First-principles data

With r²SCAN, we obtain for Ni substituting for Co (next to 8 Co and 4 Pd) in Co5Pd3 (space group I4/mmm) (20% Ni) a density of states within about 0.4 eV of the Fermi level of 0.828 states/eV per atom, a spin polarisation near the Fermi level of -69.14 %, a net spin moment of the cell of 9.801 μB and a largest spin moment on one atom of 2.115 μB.
Calculations on Ag3SbTe4 (space group C2/m) with r²SCAN yield a density of states within about 0.4 eV of the Fermi level of 0.416 states/eV per atom.
Calculations on CaFe4Al8 (space group C2/m, No. 12) with LDA yield a density of states within about 0.4 eV of the Fermi level of 0.611 states/eV per atom, a spin polarisation near the Fermi level of -31.43 % and a largest spin moment on one atom of 1.588 μB. Experiment gives CaFe4Al8 (I4/mmm) an ordered moment of 0.714 μB (for Fe, 4 K, neutron powder diffraction).
With rVV10, we obtain for Ti2SnPtSe8 (space group C2/m, No. 12) a density of states within about 0.4 eV of the Fermi level of 0.328 states/eV per atom.
Calculations on a neutral missing Sc atom (V_Sc) (next to 6 Ga, 2 In and 6 Sc) in Sc6InGa5 (space group Immm, No. 71) (24-atom cell) with N12 yield a density of states within about 0.4 eV of the Fermi level of 0.659 states/eV per atom.
With HSE, we obtain for a Bi substitutional on Ge (Bi_Ge) in Pd2Ge (space group I4/mmm, No. 139) (1 in 8) a density of states within about 0.4 eV of the Fermi level of 0.274 states/eV per atom.
With GGA-PBEsol, we obtain for Ti2MoNi9 (space group P4/mmm, No. 123) a density of states within about 0.4 eV of the Fermi level of 1.108 states/eV per atom.
Calculations on a P substitutional on C (P_C) (next to 6 Nb) in Nb3WAl2C2 (space group P3m1, No. 156) (1 in 8) with r2SCAN+SOC yield a density of states within about 0.4 eV of the Fermi level of 0.386 states/eV per atom.
Calculations on Ga substituting for As (5-fold site) in LaRhCoAs2 (space group P4/nmm) (12.5% Ga) with r²SCAN yield a density of states within about 0.4 eV of the Fermi level of 0.503 states/eV per atom.
With r2SCAN+D3(BJ), we obtain for V16ON (space group Cmmm, No. 65) a density of states within about 0.4 eV of the Fermi level of 0.916 states/eV per atom and an energy of mixing from V8O and V8N in the P42/mnm structure of 0.043 meV/atom.
Calculations on a neutral H interstitial in SrPdP (space group P-6m2) (24-atom cell) with GGA-PBEsol (remark: doubtful) yield a density of states within about 0.4 eV of the Fermi level of 0.384 states/eV per atom.
With GGA-PBEsol, we obtain for a neutral missing C atom (V_C) (next to 2 Nb, 2 Ta and 2 Ti) in TiNb2TaC4 (space group P4/mmm, No. 123) (32-atom cell) a density of states within about 0.4 eV of the Fermi level of 0.332 states/eV per atom.
Calculations on a P substitutional on O (P_O) (next to 2 Sc and 2 Y) in YSc2O4 (space group Cmcm, No. 63) (1 in 24) with GGA-PBEsol yield a density of states within about 0.4 eV of the Fermi level of 0.200 states/eV per atom.
Calculations on a Cd substitutional on Zn (Cd_Zn) (site 2 of 3) in BaZn5 (space group Cmcm, No. 63) (1 in 20) with MS-PBEl yield a density of states within about 0.4 eV of the Fermi level of 0.388 states/eV per atom.
Calculations on CoNi2Zn (space group I4/mmm, No. 139) with r²SCAN yield a density of states within about 0.4 eV of the Fermi level of 0.738 states/eV per atom, a spin polarisation near the Fermi level of -61.49 % and a largest spin moment on one atom of 1.935 μB.
Calculations on Nb substituting for Pd in B2 MnPd (space group Pm-3m) (1 in 16) with r²SCAN yield a density of states within about 0.4 eV of the Fermi level of 0.464 states/eV per atom, a spin polarisation near the Fermi level of 2.10 %, a net spin moment of the cell of 2.724 μB and a largest spin moment on one atom of 4.281 μB.
Calculations on TiTa2NbC4 (space group R3m) with LAK yield a density of states within about 0.4 eV of the Fermi level of 0.297 states/eV per atom.
With r²SCAN, we obtain for a Hg substitutional on Zn (Hg_Zn) in ordered SrMg0.8Zn0.2 (space group P4/mmm, No. 123) (1 in 4) a density of states within about 0.4 eV of the Fermi level of 0.812 states/eV per atom.
With r²SCAN, we obtain for an In substitutional on Pb (In_Pb) (site 1 of 2) in NaIrPb2O6 (space group R3, No. 146) (1 in 6) a density of states within about 0.4 eV of the Fermi level of 0.427 states/eV per atom.
Calculations on a Ti substitutional on Zr (Ti_Zr) in MgSc2Zr (space group P4/mmm, No. 123) (1 in 8) with r²SCAN yield a density of states within about 0.4 eV of the Fermi level of 1.013 states/eV per atom.
With rev-vdW-DF2, we obtain for In5AlAs6 (space group P-1, No. 2) a density of states within about 0.4 eV of the Fermi level of 0.502 states/eV per atom.
Calculations on a neutral In vacancy in InSn3Te4 (space group P4/mmm) (32-atom cell) with HSE yield a density of states within about 0.4 eV of the Fermi level of 0.198 states/eV per atom.
Calculations on a Pt substitutional on Pd (Pt_Pd) (site 1 of 7) in Mo3Pd13 (space group Amm2, No. 38) (1 in 26) with OFR2 yield a density of states within about 0.4 eV of the Fermi level of 0.926 states/eV per atom.
Calculations on delta-molybdenum mononitride (space group P63mc, No. 186) with LAK yield a density of states within about 0.4 eV of the Fermi level of 0.361 states/eV per atom.
Calculations on HfV4W4 (space group Imm2, No. 44) with r²SCAN yield a density of states within about 0.4 eV of the Fermi level of 1.008 states/eV per atom and an energy of mixing from Hf5W4 and V5W4 in the I4/mmm structure of 44.10 meV/atom.
With r²SCAN, we obtain for a Zr substitutional on Y (Zr_Y) in SrYIr4 (space group F-43m, No. 216) (1 in 4) a density of states within about 0.4 eV of the Fermi level of 0.700 states/eV per atom.
Calculations on the (110) surface of platinum digermanide (space group Pnnm, No. 58) (16.9 Å film) with BEEF-vdW yield a density of states within about 0.4 eV of the Fermi level of 0.348 states/eV per atom.
Calculations on a Ta substitutional on Zr (Ta_Zr) (site 1 of 2) in ordered ZrPtSe3.5Te0.5 (space group P3m1, No. 156) (1 in 6) with OFR2 yield a density of states within about 0.4 eV of the Fermi level of 0.261 states/eV per atom.
Calculations on TiCoCuAl (space group F-43m, No. 216) with HSE yield a density of states within about 0.4 eV of the Fermi level of 0.603 states/eV per atom.
With rev-vdW-DF2, we obtain for MgRh2Bi4 (space group R-3m, No. 166) a density of states within about 0.4 eV of the Fermi level of 0.542 states/eV per atom.
With r²SCAN, we obtain for ordered HfPdCuIn0.5Ga0.5 (space group P-4m2, No. 115) a density of states within about 0.4 eV of the Fermi level of 0.359 states/eV per atom.
With r²SCAN, we obtain for Mo substituting for Ta in TiTaW (space group P3m1) (1 in 9) a density of states within about 0.4 eV of the Fermi level of 1.044 states/eV per atom.